First-principles data

When In3S4 [Cmmm] (uniaxial [010] strain of -1%) is calculated with PET-MAD-S 1.6 (machine-learned potential), the strain energy is 0.773 meV atom⁻¹ and the σ (uniaxial, tension positive) is -1.104 GPa.
We ran PBEsol on BN3Zn3 [P4/mmm] (remark: without LO-TO splitting) and found that its highest optical phonon frequency at Γ is 1716 cm⁻¹.
We ran r2SCAN on K2GeBr6 [I4/m] (on the lattice of K2GeCl6) and found that its incompressibility is 43 GPa.
When InS2Sb [R3m] ((0001) biaxial strain, ε = -0.75%) is calculated with rVV10, the calculated direct band gap is 0.507 eV.
We ran mBEEF on Mg4Rh2CoAu [R-3m] and found that its density of states within about 0.2 eV of the Fermi energy is 0.321 states/eV per atom, its spin polarisation of the electronic states near the Fermi level is -24.63 % and its largest atomic spin magnetic moment is 1.543 μ_B.
We ran HSE06+D3 on BrI5Ti2 [Amm2] ((001) biaxial strain, ε = +2%) and found that its distance from bromine to the furthest atom in its first coordination sphere is 2.517 Å and its strain perpendicular to the (001) plane is -0.829 %.
We ran PBEsol+DMFT on CaCrO2 [P4/mmm] (remark: not the ground state) and found that its maximum PM-phase persistent d-shell moment is 3.762 μ_B and its largest instantaneous d-shell magnetic moment is 3.843 μ_B.
When AgAl2CuS4 [I-42m] is calculated with HSE06, the calculated energy gap is 2.64 eV.
We ran HSE06 on Ga2Te5 [I4/m] (uniaxial [100] strain of +1%) (remark: doubtful) and found that its electron effective mass is 0.21 m0.
We ran HSE06+D3 on C8H4N2 [P21/c] (remark: doubtful) and found that its electron effective mass is 2.63 m0.
When L12-ordered CoPt3 (uniaxial [110] strain of -0.75%) is calculated with PBEsol (remark: doubtful), the density of states within about 0.2 eV of the Fermi energy is 1.364 states/eV per atom, the ⟨vF⟩ is 3.372 10⁵ m/s, the spin polarisation of the electronic states near the Fermi level is -39.81 % and the strain energy is 0.802 meV atom⁻¹.
When Nb3Pt2 [P6_3/mmc] is calculated with HSE06, the calculated energy gap is 0.00 eV.
In experiments on Cu2GaInTe4 (alloy, I-42d), the band gap is 1.27 eV (film, optical absorption). We ran HSE06 on Cu2GaInTe4 [I-42m] and found that its calculated direct band gap is 0.803 eV.
We ran HSE06 on Sc5AlGaN7 [R3m] (-0.5% biaxial strain in the (0001) plane) and found that its calculated direct band gap is 2.112 eV.
In the lab, TeZn (P63mc) shows a volume of 27.59 Å³/atom (diffraction). We ran PET-OMAD-S (machine-learned potential) on wurtzite TeZn (initially wurtzite) and found that its average volume per atom is 28.0 A^3/atom.
When layered perovskite O4Sr2V is calculated with PBEsol, the density of states within about 0.2 eV of the Fermi energy is 0.333 states/eV per atom, the spin polarisation of the electronic states near the Fermi level is 83.35 % and the largest atomic spin magnetic moment is 0.708 μ_B.
We ran SevenNet-0 (machine-learned potential) on Co3Cu2Al [C2/m] and found that its lowest zone-centre optic mode frequency (negative when imaginary) is 106.5 cm⁻¹.
When GeSe3Tl2 [P-1] (+1.5% biaxial strain in (001), no Poisson relaxation) is calculated with PET-MAD-S 1.6 (machine-learned potential), the strain energy is 1.648 meV atom⁻¹ and the average in-plane stress (σxx + σyy)/2 (tensile > 0) is 0.537 GPa.
When Pd2Pt2Si [Cmmm] is calculated with LAK, the density of states within about 0.2 eV of the Fermi energy is 0.465 states/eV per atom.
We ran LDA on Ga5IrTi [P4/mmm] and found that its density of states within about 0.2 eV of the Fermi energy is 0.481 states/eV per atom.
We ran rev-vdW-DF2 on Pt2S3Se3Sn [P3m1] and found that its calculated direct band gap is 0.972 eV.
We ran r2SCAN on Al2As3In4Sb3 [P-4m2] ((001) biaxial strain, ε = -2.4%) and found that its calculated direct band gap is 0.216 eV.
When Co7Li4O16 [P2_1] is calculated with PBEsol, the θD from the mean sound velocity is 526.9 K.
We ran LDA on Ag2AlHgSc4 [R-3m] (remark: doubtful: it includes the strain energy of another functional's geometry) and found that its formation enthalpy is -0.45 eV atom⁻¹.
We ran PBEsol on InMn4Zr [F-43m] (AFM ↑↑↓↓) and found that its calculated energy gap is 0.00 eV.
When MoPt2S6 [C2/m] is calculated with PET-OMat-S (machine-learned potential) (remark: doubtful: it includes the strain energy of another functional's geometry), the formation enthalpy is -0.32 eV atom⁻¹.
We ran PBEsol on BaO5Ti2 [Pnma] ((100) biaxial strain, ε = -0.75%) and found that its strain energy is 1.068 meV atom⁻¹ and its average in-plane stress (σxx + σyy)/2 (tensile > 0) is -1.534 GPa.
When AuFeGa2Rh4 [P4/mmm] is calculated with PET-OMat-S (machine-learned potential) (remark: doubtful: it relaxed to a cell whose proportions differ from the given one's by over 8%), the C44 is 94.57 GPa, the isotropic Poisson ratio (VRH) is 0.370, the polycrystalline longitudinal sound velocity is 4.719 km s⁻¹, the isotropic aggregate VS is 2.143 km s⁻¹ and the θD from the mean sound velocity is 295.3 K.
We ran HSE06 on Mg2Pd5Ag3Au2 [Cm] (at 7.5 GPa) and found that its calculated energy gap is 0.00 eV.
We ran LDA on Ag3AsS3Te [R3m] (remark: doubtful: it includes the strain energy of another functional's geometry) and found that its formation enthalpy is 0.14 eV atom⁻¹.
We ran v2-sregTM on WRhNi2 [P4/mmm] (on the lattice of TaRhNi2) and found that its magnetic moment per atom is 0.19 Bohr magnetons per atom.
We ran PBEsol on LuNbSe4 [C2/c] and found that its formation enthalpy is -1.04 eV atom⁻¹.